Calculations on CuGaO2 (Pna21, #33) with HSE yield a volume of 12.0 Å³ per atom. Experimentally, CuGaO2 (Pna21) has a volume of 11.90 Å³/atom (293 K, diffraction).
Calculations on NiAl5O9 (Cc, #9) with r2SCAN+U yield a volume of 8.6 Å³ per atom.
Calculations on γ-MnO2 (C2/m, #12) with r2SCAN+U yield a volume of 9.7 Å³ per atom. Measurements on MnO2 (C2/m) find a volume of 9.73 Å³/atom (diffraction).
With r²SCAN, we obtain for GdIn31O48 (R-3, #148) a volume of 13.2 Å³ per atom.
Calculations on TiV2Tc2Co (Cmmm, #65) with r²SCAN yield a volume of 13.5 Å³ per atom.
With r²SCAN, we obtain for Pd3Cu (I4/mmm, #139) a volume of 14.2 Å³ per atom.
With r2SCAN+rVV10, we obtain for BaHgSe2 (Pnma, #62) a volume of 30.4 Å³ per atom. Experiment gives BaHgSe2 (Pmc21) a volume of 30.76 Å³/atom (153 K, diffraction).
Calculations on MnFe4Ga (P-1) with r²SCAN yield a volume of 12.5 Å³ per atom.
Calculations on Li2AgAlAs2 (P42/nnm) with r2SCAN+rVV10 yield a volume of 18.2 Å³ per atom.
With HSE, we obtain for ZrSe2 (I41/amd, #141) a volume of 26.9 Å³ per atom.
Calculations on WNiB2 (Cmcm, #63) with r²SCAN yield a volume of 9.1 Å³ per atom.
Calculations on LaTh3CN3 (Pm-3m, #221) with HSEsol yield a volume of 17.6 Å³ per atom.
Calculations on MgSc2Se4 spinel with r²SCAN yield a volume of 24.9 Å³ per atom.
With r2SCAN+rVV10, we obtain for K4AlSe3 (C2/m, #12) a volume of 32.0 Å³ per atom.
With r²SCAN, we obtain for Ta6Ni16Ge7C (Fm-3m, #225) a volume of 12.1 Å³ per atom.
Calculations on SrAg2Sn2Cl8 (Pnn2, #34) with r2SCAN+rVV10 yield a volume of 27.3 Å³ per atom.
With r²SCAN, we obtain for TiAs2O7 (P21/c, #14) a volume of 14.0 Å³ per atom. Experimentally, it has a volume of 13.49 Å³/atom (298 K, diffraction).
Calculations on L12 Fe3Al (Pm-3m, #221) with r²SCAN yield a volume of 12.1 Å³ per atom.
Calculations on Lu3CuO6 (P-1, #2) with r2SCAN+U+rVV10 yield a volume of 12.1 Å³ per atom.
Calculations on Ca4NbO4 (I4/mmm, #139) with r²SCAN yield a volume of 14.4 Å³ per atom.
Calculations on NdReBr (R-3m) with rev-vdW-DF2 yield a volume of 28.1 Å³ per atom.
Calculations on GaTe (R3m, #160) with HSE06+D3 yield a volume of 28.7 Å³ per atom. Experiment gives GaTe (C2/m) a volume of 29.94 Å³/atom (diffraction).
Calculations on Ag3Hg2Al3Te8 (P-4, #81) with r2SCAN+rVV10 yield a volume of 31.3 Å³ per atom.
With r2SCAN+rVV10, we obtain for W2MoSe3S3 (Cmc21) a volume of 19.3 Å³ per atom.
Calculations on Zn11VO12 (R3, #146) with r²SCAN yield a volume of 12.0 Å³ per atom.
With r²SCAN, we obtain for BaSrCaH4Cl2 (I4mm, #107) a volume of 18.8 Å³ per atom.
With r²SCAN, we obtain for Hf5In3N3 (R3m, #160) a volume of 16.6 Å³ per atom.
With rev-vdW-DF2, we obtain for C2F4 (P21/c, #14) a volume of 12.9 Å³ per atom.
With r2SCAN+rVV10, we obtain for NaCaMgHfCo3Si3 (P4/nmm, #129) a volume of 17.8 Å³ per atom.
Calculations on TlGe52Bi (R3m, #160) with r2SCANh yield a volume of 23.2 Å³ per atom.
Calculations on Ca7MgMn15BeP16 (P1, #1) with r²SCAN yield a volume of 19.0 Å³ per atom.
Calculations on La2Hf3Nb2N7 (Pm) with r²SCAN yield a volume of 12.8 Å³ per atom.